First-principles data

Crystal	Space group	System	Method	Volume per atom [Å³/atom]	observed
8H-CSi	-	at 2.5 GPa	Tersoff (force field)	9.7	CSi (8-layer polytype, P63mc) at ambient pressure: volume = 10.34 Å³/atom (diffraction)
Ge7SiSn4	P3m1	-	MACE-MPA-0 (machine-learned potential)	26.8	-
GaAlP2	P-4m2	-	DFT-PBEsol	20.3	-
InSr3	P4/mmm	-	PET-OMAD-S (machine-learned potential)	42.2	-